First-principles data

PET-OMAD-S (machine-learned potential) predicts that a sheet of orthorhombic germanium selenide (1L nanosheet) (remark: doubtful: it includes the strain energy of another functional's geometry) has a heat of formation of -0.17 eV atom⁻¹.

rev-vdW-DF2 gives a sheet of monoclinic NbReS6W (Cm, monoclinic) (2L) (remark: doubtful) an E_vac − E_VBM of 5.42 eV.

MACE-MPA-0 (machine-learned potential) predicts that orthorhombic CoPtSi2 (Pmn2_1, orthorhombic) has a heat of formation of -0.61 eV atom⁻¹.

HSE06@PBE predicts that sellaite (magnesium fluoride) has a calculated maximum gap around the Fermi energy of 9.341 eV and a calculated gap between the highest occupied and lowest unoccupied levels of 9.341 eV. As measured, MgF2 (P42/mnm) has a band gap of 12.4 eV (reflectance).

DFT (PBEsol) gives the (10-10) surface of 2H-LiNbS2 (P63/mmc) (5.8 Å film) an E_vac − E_VBM of 4.66 eV.

DFT (PBE) gives orthorhombic O4TaTi (Cmmm, orthorhombic) a lattice parameter along the a axis of 6.678 Å, a b-axis lattice constant of 6.814 Å, a c lattice constant of 3.022 Å, a density ρ of 7.072 g cm⁻³, an average nearest-neighbor distance of 2.018 Å and a mean interatomic distance between tantalum and its 6 nearest neighbouring atoms of 2.025 Å.

SevenNet-0 (machine-learned potential) predicts that In3Al3SbP2As3 (P31m) has a modulus of rigidity (Hill average) of 22.61 GPa, a Young's modulus (Voigt–Reuss–Hill average) of 60.06 GPa, a frequency of the highest optical mode at Γ in the computed cell of 353.2 cm-1, a ΔH_mix relative to InAlPAs (P3m1) and InAlSbAs (P3m1) of 2.185 meV/atom, a polycrystalline Poisson's ratio ν (Hill average) of 0.328 and a calculated Vickers hardness (empirical relation) of 3.415 GPa.

PW91 predicts that trigonal C2PbSi(11-20) (P3m1, trigonal) (5.1-Å-thick slab) has a surface formation energy of 0.84 J/m^2.

DFT (PBEsol) gives Zn substituting for Ga in a sheet of GaSe (1 in 18) a ΔE_sub of 0.97 eV.

DFT (r2SCAN) gives Fe_Al (site 2 of 2) in orthorhombic Al3BN4 (Cmc2_1, orthorhombic) (1/18 substitution) a lattice parameter along the a axis of 6.016 Å, a b-axis lattice constant of 10.34 Å, a c lattice constant of 4.733 Å, a doped-site bond distance d_avg, averaged over the 4 nearest neighbours of 1.933 Å and a change in average atomic volume of 0.413 %.

DFT (PBEsol) predicts that a neutral Li vacancy (site 1 of 2) in Li2TaNbO6 (R3) (40-atom cell, from the pure elements) has a formation energy of 5.16 eV.

PBE0@PBE predicts that the (001) surface of alpha-cristobalite SiO2 (P41212) (5.3 Å film) has a calculated minimum direct energy gap of 6.125 eV. Experimentally, bulk SiO2 (P42/mnm) has an optical gap of 8.75 eV (single crystal, 290 K, optical absorption threshold).

PBE+D4 predicts that wurtzite zinc oxide(10-10) (5.6-Å-thick slab) has an E_vac − E_VBM of 5.88 eV. Experimentally, it has an ionisation energy of 8 eV ((10-10) face).

DFT (PBEsol) predicts that hcp scandium(10-10) (11.4-Å-thick slab) has an electronic density of states near the Fermi level (within about 0.2 eV) of 1.895 states/eV per atom.

DFT (r2SCAN) gives a neutral Pt-on-Si antisite in Pt4GeSi (C2/m) (24-atom cell, from the pure elements) (remark: doubtful: it includes the strain energy of another functional's geometry) a formation energy of 3.70 eV.

DFT (PBEsol) predicts that rocksalt yttrium antimonide (Fm-3m, cubic) has an electronic density of states near the Fermi level (within about 0.2 eV) of 0.149 states/eV per atom and an average band velocity magnitude at EF of 7.474 10⁵ m/s.

PET-OMat-S (machine-learned potential) gives tetragonal CoFe4Ni5Ru2 (I4mm, tetragonal) a modulus of rigidity (Hill average) of 90.44 GPa, a Young's modulus (Voigt–Reuss–Hill average) of 234.4 GPa, a frequency of the highest optical mode at Γ in the computed cell of 272.9 cm-1, a polycrystalline Poisson's ratio ν (Hill average) of 0.296, an aggregate compressional wave velocity VP of 5.818 km s⁻¹ and a S-wave velocity of the polycrystalline material of 3.131 km s⁻¹.

DFT (PBEsol) gives monoclinic Al2N5Sc3 (C2/m, monoclinic) a heat of formation of -1.72 eV atom⁻¹.

DFT-LDA predicts that tetragonal Au2Cu2InSn(100) (I4mm, tetragonal) (8.0-Å-thick slab) has an electronic density of states near the Fermi level (within about 0.2 eV) of 0.369 states/eV per atom.

PET-OMat-S (machine-learned potential) predicts that trigonal AlGaInN3 (P3m1, trigonal) has a modulus of rigidity (Hill average) of 87.08 GPa, a Young's modulus (Voigt–Reuss–Hill average) of 219.4 GPa, an elastic stiffness constant C11 of 283.3 GPa, an elastic stiffness constant C12 of 87.35 GPa, an elastic stiffness constant C13 of 72.69 GPa and an elastic stiffness constant C33 of 342.3 GPa.

DFT (PBE) gives monoclinic GeSi3(100) (C2, monoclinic) (H-terminated 10.1 Å slab) a calculated bandgap energy of 0.33 eV.

PET-MAD-S 1.6+D3(BJ) (machine-learned potential) gives a sheet of Ga6TeSe3S2 (Cm) (2 layers) a cleavage energy Ecl of 0.30 J/m^2.

DFT-LDA gives a (001) film of titanium disilicide (approximately 9 Å thick) a workfunction of 3.95 eV.

DFT (r2SCAN) predicts that the (100) surface of In3Ga2As5 (Imm2) (4.2 Å film) has an EA of 3.57 eV.